Fe₂InAgTe₄ (I-42m, tetragonal), +1.5% biaxial strain in the (001) plane
functional: DFT (PBEsol)
V/N: 29.0 Å³/atom

B20 RuGe
functional: DFT-LDA
V/N: 13.8 Å³/atom

Na₂Si₂O₅ (P4/mmm, tetragonal), -1% biaxial strain in the (100) plane
functional: MACE-MPA-0+D3(BJ) (machine-learned potential)
V/N: 9.6 Å³/atom
experiment: unstrained Na2Si2O5 (P21/c): volume = 12.80 Å³/atom (diffraction)

β-Y₂Si₂O₇ (C2/m, monoclinic), +2% uniaxial strain along [001]
functional: DFT (PBEsol)
V/N: 13.0 Å³/atom
experiment: unstrained Y2Si2O7 (C2/m): volume = 12.92 Å³/atom (280 K, diffraction)

Al₂YKSb₂ (Pmm2, orthorhombic), at 3 GPa
functional: DFT-LDA
V/N: 24.6 Å³/atom

antiperovskite AlGd₃C, +0.5% biaxial strain in the (001) plane
functional: DFT (PBE)
V/N: 24.3 Å³/atom

Tc₂ThSi₂ (I4/mmm, tetragonal), -1.6% biaxial strain in the (001) plane
functional: r2SCAN+SOC
V/N: 17.6 Å³/atom

FeCd₂AgO₄ (P2/m, monoclinic)
functional: MACE-MPA-0 (machine-learned potential)
V/N: 13.3 Å³/atom

ZrO₂ (Pbcn, orthorhombic)
functional: DFT (PBE)
V/N: 12.6 Å³/atom
experiment: ZrO2 (P21/c): volume = 11.74 Å³/atom (diffraction)

GeBiSbSe₄ (I-4m2, tetragonal)
functional: DFT (PBE)
V/N: 28.2 Å³/atom

ZrMnO₃ (R3c, rhombohedral)
functional: SevenNet-0 (machine-learned potential)
V/N: 12.7 Å³/atom

Sc₃GaN₄ (Pmm2, orthorhombic), at 2 GPa
functional: DFT (PBE)
V/N: 12.9 Å³/atom

TiTa3NbC5 (R3m), -1% uniaxial strain along [0001]
functional: PET-OMat-S (machine-learned potential)
V/N: 11.0 Å³/atom

Ga₂HgAs₂ (Cmmm, orthorhombic)
functional: PET-OMAD-S (machine-learned potential)
V/N: 20.4 Å³/atom

Ta₂CN (P4/nmm, tetragonal), +1% biaxial strain in the (100) plane
functional: SevenNet-0 (machine-learned potential)
V/N: 11.2 Å³/atom

CsIF₂ (R-3m, rhombohedral)
functional: SevenNet-0 (machine-learned potential)
V/N: 28.1 Å³/atom

RbGeI3 (Pm-3m), at 1 GPa
functional: DFT (PBE)
V/N: 40.8 Å³/atom
experiment: RbGeI3 (Pm-3m) at ambient pressure: volume = 43.07 Å³/atom (diffraction)

MoTiSe₄ (P-3m1, trigonal)
functional: r2SCAN+rVV10
V/N: 21.1 Å³/atom

cuprite (Cu₂O)
functional: r2SCAN meta-GGA
V/N: 12.9 Å³/atom
experiment: volume = 12.96 Å³/atom (diffraction)

Pb6PAs3 (R-3m), +1.5% biaxial strain in the (0001) plane
functional: rev-vdW-DF2
V/N: 34.8 Å³/atom

TiNb₂Hf₂C₅ (I4mm, tetragonal)
functional: PET-OMat-S (machine-learned potential)
V/N: 11.6 Å³/atom

Au₂Mn (I4/mmm, tetragonal), +1.6% biaxial strain in the (001) plane
functional: optB86b-vdW
V/N: 16.6 Å³/atom

C₂Si₃ (Cm, monoclinic), -1.2% uniaxial strain along [100]
functional: non-SCC DFTB (tight binding)
V/N: 13.8 Å³/atom

NaCl-type InAs
functional: GFN1-xTB (tight binding)
V/N: 19.5 Å³/atom
experiment: InAs (F-43m): volume = 27.79 Å³/atom (diffraction)